Calculated properties

In the lab, ZnS (P63mc) shows a band gap of 3.85 eV (4H). We ran HSE06 on 4H-ZnS (P6_3mc, hexagonal) and found that its calculated band gap is 3.41 eV.
Measurements on TaKO3 (Pm-3m) find a band gap of 3.5 eV (powder, diffuse reflectance). We ran DD-RSH-CAM with spin-orbit coupling on TaKO3 (Pm-3m, cubic) and found that its calculated band gap is 4.43 eV.
When SnGa4ZnBeGeP8 (Pmn2_1, orthorhombic) is calculated with r²SCAN, the calculated band gap is 1.23 eV.
When Ta2HfB2 (P4/mbm, tetragonal) is calculated with r²SCAN, the calculated band gap is 0.00 eV.
When Nb2LuK2CsO8 (P-3, trigonal) is calculated with G0W0 with spin-orbit coupling, the calculated band gap is 6.83 eV.
We ran PBEsol on Al5Ni3Ta3Hf (Cm, monoclinic) and found that its calculated band gap is 0.00 eV.
When AlMg2CuS4 (Pmn2_1, orthorhombic) is calculated with r²SCAN, the calculated band gap is 2.66 eV.
We ran HSE06 on Ge2SiAs4 (I-4, tetragonal) and found that its calculated band gap is 0.42 eV.